Calculated properties

## Hg3BeS2Se2 in #35
PET-MAD-S 1.6 (machine-learned potential) results
average volume per atom: 24.2 Å³ per atom

## SeBr3 in #8
r2SCAN+D3(BJ) results
mh* (harmonic average over directions): 2.771 m0

## Au3InSb2 in #63, uniaxial [100] strain of +2%
N12 results
calculated energy gap: 0.00 eV

## CaCoNiPb2 in P42/mmc
DFT (PBEsol) results
calculated energy gap: 0.00 eV

## Mg5Zr4 in #139, -2% equibiaxial strain in (110)
DFT (PBEsol) results
average volume per atom: 21.7 Å³ per atom

## Rb2MgIBr3 in #71, P = 3 GPa
HSE06 hybrid DFT results
calculated energy gap: 4.69 eV

## V2Se3 in #12, uniaxial [010] strain of -1.6%
rVV10 results
remark: doubtful: the average over energy may be far from the value at the Fermi level itself, and can even change the other way
mean density of states in a window of roughly ±0.2 eV centred on EF: 0.472 states/eV per atom

## Ca3Au2AgTl3 in #189, +3% equibiaxial strain in (0001)
r2SCAN meta-GGA results
relative change in the (0001) interplanar spacing: -3.503 %

## LuGaSn2 in #129
HSE06 hybrid DFT results
calculated energy gap: 0.00 eV

## Ni7Mg in #225
PBEsol+SOC results
mean density of states in a window of roughly ±0.2 eV centred on EF: 1.252 states/eV per atom
highest spin magnetic moment among all atomic sites: 0.437 Bohr magnetons
maximum absolute site-resolved orbital moment m_orb: 0.034 Bohr magnetons

## Ga3Al3Sb2PAs3 in #8, uniaxial [100] strain of +3%
r2SCAN meta-GGA results
mh* (harmonic average over directions): 0.185 m0
strain-induced change in total energy: 7.389 meV/atom
axial stress under uniaxial loading (tensile positive): 3.298 GPa

## SnTe2 in R-3m
r2SCAN+rVV10 results
mean density of states in a window of roughly ±0.2 eV centred on EF: 0.377 states/eV per atom
relative energy (pyrite phase = 0): -41.92 meV/atom

## Nb3CoBi in #11
PET-OMat-S (machine-learned potential) results
E_form: 0.08 eV per atom

## C8H28F10N4O2Ti2 in #14, P = 2.5 GPa
MS0 results
remark: not the ground state
net spin moment: 0.00 μB/atom

## C10H2CuF12O4 in #2
r2SCAN+D3(BJ) results
cell parameter along the c axis: 11.46 Å
theoretical density: 2.359 g/cc
mean nearest-neighbour distance: 1.300 Å
shortest C–neighbor distance in the first coordination shell: 1.076 Å
maximum first-shell C–neighbour separation r_max: 1.539 Å
observed: a = 5.53, b = 6.038, c = 11.266 Å (248 K, X-ray diffraction, on the paper's own axes)

## ordered Hg0.5Mg0.5S in #160
DFT (PBEsol) results
calculated energy gap: 0.70 eV